DFT results

When chalcopyrite copper gallium disulfide [I-42d] (biaxial ε∥ = +2.4%, (100) plane) is calculated with DFT-r2SCAN, the lattice constant c is 10.76 Å, the density is 4.326 g/cm³, the mean distance to the nearest neighbour is 2.309 Å, the shortest distance from S to its first shell of neighbours is 2.308 Å, the longest distance from S to its first shell of neighbours is 2.313 Å and the strain normal to the (100) plane is -2.842 %. In experiments on unstrained CuGaS2 (chalcopyrite, I-42d), a = 5.35, c = 10.46 Å (298 K) and the density is 4.35 g/cm³.
We ran DFT-PBE on monoclinic Mg3Zn3Ga4N8 [C2] (remark: doubtful: it includes the strain energy of another functional's geometry) and found that its energy of formation is -0.23 eV per atom.
When monoclinic InGaAl2O6 [Cm] (biaxial ε∥ = +1%, (001) plane) is calculated with DFT (LDA), the hole mass (harmonic mean over directions) is 0.961 m_e, the energy relative to the unstrained cell is 0.772 meV/atom and the mean in-plane stress, positive in tension is 1.455 GPa.
When orthorhombic Ba2TiSnO6 [Amm2] is calculated with DFT-PBE, the mean electron mass is 0.43 electron masses.
When rhombohedral RbLaAsCl [R3m] (+1% biaxial strain parallel to (0001), zero out-of-plane strain) is calculated with DFT-PBEsol, the energy relative to the unstrained cell is 1.375 meV/atom and the mean in-plane stress, positive in tension is 0.731 GPa.
When a nanosheet of MgGeBr6 is calculated with HSE06@PBE, the ionization potential is 7.94 eV.
We ran DFT-PBE on SnGe5N8 [F-43m] and found that its lattice constant a is 8.466 Å, its density is 6.502 g/cm³, its mean distance to the nearest neighbour is 1.986 Å, its shortest distance from Sn to its first shell of neighbours is 2.038 Å and its longest distance from Sn to its first shell of neighbours is 2.038 Å.
When trigonal In4Te2SeS [P3m1] is calculated with PET-OMat-S+D3(BJ) (machine-learned potential), the bulk modulus is 28 GPa.
When trigonal copper aluminum telluride [P3m1] (biaxial ε∥ = +0.5%, (0001) plane) is calculated with DFT-PBEsol (remark: without LO-TO splitting), the top optical phonon is 352 cm⁻¹.
We ran DFT (LDA) on tetragonal Ti2MnFe [P4/mmm] (biaxial ε∥ = +0.75%, (001) plane) and found that its net moment is 0.13 μB per atom.
We ran DFT-PBEsol on CuAu-ordered GaInP2 [P-4m2] (remark: doubtful) and found that its static permittivity is 13.9.
When hexagonal HfTa2NbN4 [P-6m2] is calculated with PET-OMat-S (machine-learned potential), the volume is 11.0 Å³ per atom.
When rhombohedral Al2Se2Te [R-3m] is calculated with PBE+D3, the theoretical band gap is 0.00 eV.
We ran SevenNet-l3i5 (machine-learned potential) on rhombohedral In4P2AsSb [R3m] and found that its volume is 29.6 Å³ per atom.
When tetragonal ScInN2 [P4/mmm] (-3% [110] uniaxial strain) is calculated with DFT-PBEsol, the lattice constant a is 3.185 Å, the lattice constant c is 4.648 Å, the density is 6.620 g/cm³, the mean distance to the nearest neighbour is 2.208 Å, the shortest distance from In to its first shell of neighbours is 2.208 Å and the longest distance from In to its first shell of neighbours is 2.324 Å.
When monoclinic MgZnO2 [Cm] (+1.2% [010] uniaxial strain) is calculated with SevenNet-0 (machine-learned potential), the energy relative to the unstrained cell is 0.635 meV/atom and the uniaxial stress, positive in tension is 1.364 GPa.
When cubic Ca3GeN [Pm-3m] is calculated with DFT-PBE, the bulk modulus is 56 GPa.
When rhombohedral PbSnSSe [R3m] is calculated with DFT-HSE06, the theoretical smallest direct gap is 0.445 eV.
We ran Stillinger-Weber (force field) on a sheet of WSSe (-1.2% biaxial strain in its plane) and found that its energy relative to the unstrained cell is 4.135 meV/atom and its mean in-plane stress, positive in tension is -1.908 N/m.
We ran MACE-MPA-0 (machine-learned potential) on trigonal CuAl5 [P-3m1] (-1.5% [0001] uniaxial strain) and found that its lowest optical phonon at the zone centre (negative if imaginary) is 18.19 cm⁻¹.
We ran PET-MAD-S 1.6 (machine-learned potential) on rhombohedral SrHgBr3 [R3c] and found that its elastic constant C44 is 10.42 GPa.
We ran Stillinger-Weber (force field) on Cd4Zn2SSe5 [P3m1] and found that its volume is 25.4 Å³ per atom.
When trigonal zirconium(IV) selenide [P-3m1] is calculated with PBE+D3(BJ), the density is 5.696 g/cm³, the mean distance to the nearest neighbour is 2.682 Å, the lattice constant a is 3.733 Å, the lattice constant c is 6.018 Å and the mean distance from the Zr site to its 6 nearest neighbours is 2.682 Å. Measurements on it find a density of 5.48 g/cm³ (hexagonal) and a = 3.774 Å (CdI2 type).
We ran DFT-PBE on trigonal SnZnO2 [P3m1] and found that its hole mass (harmonic mean over directions) is 0.952 m_e.
When rhombohedral Ba2CdB6O12 [R-3] is calculated with vdW-DF2, the theoretical band gap is 4.34 eV. Experiment gives it a band gap of 4.59 eV (powder, UV-vis-NIR diffuse reflectance).
When MgSiP2 [Pna21] is calculated with HSE06@PBE, the theoretical smallest direct gap is 2.678 eV. Experimentally, MgSiP2 (chalcopyrite, I-42d) has a band gap of 2.03 eV.
When cubic chromium monoselenide [Fm-3m] (3 GPa) is calculated with DFT-PBEsol, the bulk modulus is 87 GPa.
When monoclinic TaSi3C2Ge2 [Pm] is calculated with DFT-PBEsol, the volume is 15.4 Å³ per atom.
When monoclinic W2Hf2S3Te5 [Pm] is calculated with rev-vdW-DF2, the density is 8.379 g/cm³, the mean distance to the nearest neighbour is 2.652 Å, the lattice constant a is 6.229 Å, the lattice constant b is 3.346 Å, the lattice constant c is 13.88 Å and the β of the conventional cell is 92.02 °.
When hexagonal trisodium arsenide [P63/mmc] is calculated with PET-OMAD-S (machine-learned potential), the bulk modulus is 23 GPa. In the lab, Na3As (P63/mmc) shows a bulk modulus of 24.5 GPa (α).
We ran DFT-PBEsol on tetragonal BaFCl [P4/nmm] (remark: without LO-TO splitting) and found that its top optical phonon is 283 cm⁻¹.
We ran DFT-PBE on rhombohedral InGa2AlO6 [R3] and found that its energy of formation is -1.96 eV per atom.